compound  symmetry  system  theory  average volume per atom [A^3/atom]  expt.
Nb6AsP5  Imm2  +0.8% uniaxial strain along [010]  DFT (PBEsol)  15.8  -
GeSi13  R3m  +3.6% equibiaxial strain in (0001)  Tersoff (force field)  21.3  -
Sr2ZrSnO6  I4/m  +1% equibiaxial strain in (110)  rigid-ion Morse (force field)  14.0  -
Sn3Si4C5Ge2  Cm  1.5 GPa  DFT (PBE)  15.4  -
Si7Ge3Sn4  R3m  +2% biaxial strain in the (10-10) plane  DFT (PBEsol)  24.9  -
ordered Sn1.5Ge2.5C  Imm2  -1.5% equibiaxial strain in (001)  DFT (PBE)  21.5  -
Co3NiSi8  C2/m  -  GFN1-xTB (tight binding)  13.9  -
K3PBr6  Fm-3m  -  DFT (PBE)  36.8  -
CaCN2  R-3m  -  SCAN  14.4  volume = 14.54 Å³/atom (diffraction)
BaCeO2F2  R3m  +0.5% equibiaxial strain in (10-10)  DFT (PBE)  17.0  -
ZnTlGaO4  R3m  -  WC  12.4  -
Ta4Co7Cu  C2/m  -0.5% equibiaxial strain in (100)  MACE-MPA-0 (machine-learned potential)  12.7  -
Hf2Ru2AsP  P-6  -  DFT (PBEsol)  15.2  -
half-Heusler MnCoSb  F-43m  -  DFT (PBEsol)  16.2  -
γ-Si3N4  Fd-3m  -  GFN1-xTB (tight binding)  9.0  Si3N4 (P63/m): volume = 10.40 Å³/atom (295 K, diffraction)
wurtzite MgO  P63mc  +2% biaxial strain in the (11-20) plane  rigid-ion Morse (force field)  12.3  unstrained MgO (Fm-3m): volume = 9.35 Å³/atom (300 K, diffraction)
B2NP  P-4m2  -  DFT (PBE)  8.8  -
In2GaAsSb2  P3m1  6 GPa  PET-OMat-S+D3(BJ) (machine-learned potential)  27.9  -
simple cubic Bi  Pm-3m  -  revPBE  35.9  Bi (R-3m): volume = 35.38 Å³/atom (diffraction)
cubic Cs3Sb  -  -  PBEsol+D3(BJ)  42.4  -
B2 TiRu  Pm-3m  at 2 GPa  SevenNet-l3i5 (machine-learned potential)  14.5  TiRu (Pm-3m) at ambient pressure: volume = 14.42 Å³/atom (diffraction)
AsAlNP  R3m  -  PET-MAD-S 1.6 (machine-learned potential)  16.7  -
MgSc2C2  P-6m2  -  DFT (PBEsol)  15.4  -
Hg2Cd2O3Se  P4/mmm  -  DFT (PBEsol)  16.4  -
ordered HfTa0.5Nb0.5C2  C2/m  +3% equibiaxial strain in (001)  DFT (PBEsol)  12.1  -
BaZnOSe  Pm  -3% equibiaxial strain in (001)  PET-MAD-S 1.6 (machine-learned potential)  21.8  -
Hf2Au  I4/mmm  -  DFT (PBEsol)  19.9  volume = 20.19 Å³/atom (diffraction)
Nb8Ni2SiSb  P422  -  PET-OMat-S (machine-learned potential)  17.1  -
ordered Ta0.8Nb0.2P  P-6m2  -  DFT (r2SCAN)  15.8  -
Na2FeVO4  C2/m  -  DFT (PBE)  10.7  -
LaAl3C3  P6_3/mmc  -  DFT (PBEsol)  13.3  -
NbZrTa2O8  P-4m2  -  DFT (PBE)  10.7  -